According to MACE-MPA-0 (machine-learned potential), Sr$_{2}$AgIn$_{3}$ in No. 8 has a Hill-averaged shear modulus G$_{H}$ of 18.28 GPa, a VRH-averaged elastic modulus E of 46.12 GPa, a VRH Poisson's ratio of 0.262, a speed of sound (longitudinal, polycrystalline) of 3.094 km s⁻¹, a v$_{t}$ (polycrystal) of 1.758 km s⁻¹ and an elastic-constant Debye temperature T$_{D}$ of 188.6 K.
At the HSE06 hybrid DFT level, ZrSeTe in No. 12 (remark: doubtful) shows a calculated lowest direct bandgap of 0.446 eV.
At the r2SCAN meta-GGA level, HfPtCuIn in F-43m shows an elastic stiffness constant C$_{44}$ of 79.83 GPa and a VRH Poisson's ratio of 0.384.
At the BEEF-vdW level, ScBi$_{2}$S$_{4}$Br in No. 12 shows a v$_{t}$ (polycrystal) of 1.869 km s⁻¹ and an elastic-constant Debye temperature T$_{D}$ of 206.5 K.
At the r2SCAN meta-GGA level, La$_{3}$SnO in No. 221 (remark: without LO-TO splitting) shows an ω$_{max}$(Γ) of 341 cm^-1.
At the MACE-MPA-0 (machine-learned potential) level, Ru$_{2}$GaAl in No. 123 shows a volume of 13.8 Å³/atom.
At the DFT-LDA level, Hf$_{5}$Ni in No. 123 (constrained to the Hf$_{5}$Pd lattice) shows an electronic DOS in a window of about ±0.2 eV centered on the Fermi energy of 1.105 states/eV per atom.
At the PBEsol+D3 level, Pb$_{2}$CdI$_{6}$ in No. 162 (at 1.5 gigapascals) shows a volume of 35.5 Å³/atom.
At the rVV10 level, Hf$_{3}$Te$_{2}$SH$_{3}$Br$_{3}$ in No. 8 shows a formation energy of -1.08 eV atom⁻¹.
According to SevenNet-l3i5 (machine-learned potential), Rb$_{2}$SF$_{4}$Br$_{2}$ in No. 139 (remark: without LO-TO splitting) has an ω$_{max}$(Γ) of 479 cm^-1.
According to GFN1-xTB (tight binding), SC16 AlAs (remark: without LO-TO splitting) has an ω$_{max}$(Γ) of 339 cm^-1. In the lab, AlAs (zinc blende, F-43m) shows a highest zone-centre phonon of 363 cm⁻¹ (Raman).
At the r2SCAN+D3(BJ) level, 1T-TaS$_{2}$ ([11$\bar{2}$0] axis strained uniaxially by +1.2%) shows a lattice parameter along the a axis of 3.366 Å, a unit-cell parameter c of 5.913 Å, a density ρ of 6.964 g/cm^3, an average nearest-neighbor distance of 2.463 Å, a shortest S nearest-neighbour distance of 2.463 Å and a maximum distance from S to its first-shell neighbors of 2.469 Å. When unstrained TaS2 (1s, P-3m1) is measured, the density is 7.1 g/cm³ (pycnometry). When unstrained TaS2 (octahedral coordination, P-3m1) is measured, a = 3.36, c = 5.9 Å.
According to rVV10, 1T-SnSe2 in P-3m1 has a softest optical mode frequency at q = 0 (negative if unstable) of 118.2 cm^-1 and a lattice thermal conductivity perpendicular to the c axis at 300 K of 5.207 W m⁻¹ K⁻¹. Experimentally, it has a thermal conductivity of 6.9 W/(m K) (single crystal, in the basal plane, 300 K, laser flash).
According to DFT-LDA, Y$_{4}$RuAg$_{3}$ in No. 123 has a calculated electronic band gap of 0.00 eV.
According to r2SCAN meta-GGA, LiCdSBr in No. 156 has an electron effective mass m* of 0.23 mₑ.
At the GGA-PBEsol level, Ga$_{2}$STe$_{2}$ in No. 9 shows an electron effective mass m* of 0.25 mₑ.